First-principles data

Fe5Al3 [Im-3m], -1% biaxial strain parallel to (001) | MEAM (force field) | total energy per atom referenced to zero strain: 1.080 meV per atom | average in-plane stress (σ_xx + σ_yy)/2 (tensile > 0): -1.311 GPa
LaFe4Al8 [I4/mmm], ferromagnetic | PBEsol | V/N: 14.8 Å^3/atom
Ni5PdIn2 [I4/mmm] | SevenNet-l3i5 (machine-learned potential) (remark: without LO-TO splitting) | highest optical phonon frequency at Γ: 263 cm⁻¹
SnMoTe4 [Cm] | vdW-DF-cx | DOS within ~0.2 eV of E_F: 0.558 states/eV per atom
Zr4MnCu [P4/mmm] | PET-OMat-S (machine-learned potential) | lowest q = 0 optical phonon frequency ν_opt (minus sign if imaginary): 52.45 cm⁻¹
RhNiAl2 [Pmma] | LDA | DOS within ~0.2 eV of E_F: 0.440 states/eV per atom
CrS2 [Pa-3] | SevenNet-l3i5 (machine-learned potential) (remark: doubtful: it includes the strain energy of another functional's geometry) | formation enthalpy: -0.52 eV/atom
Fe4CoMn3 [P4/mmm] | PBEsol+DMFT | largest screened d-shell local moment in the paramagnetic phase: 0.839 μ_B | largest instantaneous d-electron local moment: 2.172 μ_B | m*/m_band: 1.936
orthorhombic AgCNS [Pnnm] | r²SCAN | longest C bond length in the first coordination shell: 1.172 Å
Ni6CuGe [P-6m2], +2% uniaxial strain along [1-100] | MACE-MPA-0 (machine-learned potential) | V/N: 11.3 Å^3/atom
Li2InScSSe3 [P1], fixed Li2InAlSSe3 cell | LDA | m_e*: 0.81 m_0
RbTlSc2S4 [P-6m2] | r²SCAN | m_e*: 0.83 m_0
InGaSbAs [Cm], P = 0.5 GPa | PBEsol | V/N: 28.2 Å^3/atom
TaMo3Ni2Co2 [Fmm2] | r²SCAN | V/N: 13.1 Å^3/atom
cubic RbCdF3 [Pm-3m] | PET-MAD-S 1.6+D3(BJ) (machine-learned potential) | V/N: 16.9 Å^3/atom
TiMn2Ga [Fm-3m], on the lattice of TiRu2Ga | SevenNet-0 (machine-learned potential) | aggregate compressional wave velocity V_P: 4.052 km/s | v_t (polycrystal): 1.790 km/s | Θ_D (elastic): 248.0 K
Ag12Bi3Sn [P4/mmm] | HSE06 | V/N: 20.3 Å^3/atom
AuCu7 [Fm-3m] | EAM (force field) | B_0: 110 GPa
B2 RuGa [Pm-3m], +0.75% biaxial strain in the (001) plane | HSEsol | calculated E_gap: 0.00 eV
AuSbO2 [R-3m], -3% biaxial strain in the (0001) plane | MS1 | V/N: 16.9 Å^3/atom
FeMn2Si2 [Immm] | r²SCAN | formation enthalpy: -0.22 eV/atom
BaY2Hg4 [Immm] | r²SCAN | crystal density: 9.444 g/cc | average nearest-neighbour interatomic distance: 3.112 Å | cell parameter a: 3.807 Å | lattice parameter b: 4.963 Å | c lattice constant: 20.80 Å | average distance from the Y site to its 7 nearest neighbors: 3.154 Å
ordered Cs1.5Rb0.5S [P-4m2] | HSE06 | formation enthalpy: -1.09 eV/atom
Au3Cu2 [R-3m] | PBEsol | C33: 214.0 GPa | C44: 24.10 GPa | Poisson's ratio ν_H in the Hill approximation: 0.415 | aggregate compressional wave velocity V_P: 3.624 km/s | v_t (polycrystal): 1.379 km/s | Θ_D (elastic): 188.6 K
Li2RuO3 [Immm] | MACE-MPA-0 (machine-learned potential) (remark: without LO-TO splitting) | highest optical phonon frequency at Γ: 485 cm⁻¹ [experiment: Li2RuO3 (monoclinic dimerized honeycomb (valence bond crystal), P21/m): highest zone-centre phonon = 700 cm⁻¹ (single crystal, 300 K, infrared reflectance with Lorentz fit)]
Pd2Al [I4/mcm] | HSE06 | formation enthalpy: -0.87 eV/atom
GeSi6C6Sn [R3m] | MACE-MPA-0 (machine-learned potential) | V/N: 12.4 Å^3/atom
WMoRuCu [Pmm2] | SevenNet-l3i5 (machine-learned potential) | formation enthalpy: 0.19 eV/atom
Nb3TeCl7 [P3m1] | LDA | direction-averaged hole mass m_h (harmonic mean): 4.553 m_0
2H-NbSe2 [P63/mmc] | MACE-MPA-0 (machine-learned potential) (remark: doubtful: it includes the strain energy of another functional's geometry) | formation enthalpy: -0.84 eV/atom
ordered AlSb0.25As0.75 [Amm2] | GFN1-xTB (tight binding) | V/N: 22.6 Å^3/atom
CsIF [I4/mmm] | EV93 | orientationally averaged electronic relative permittivity ε_r,∞: 2.975 | direction-averaged n(0): 1.725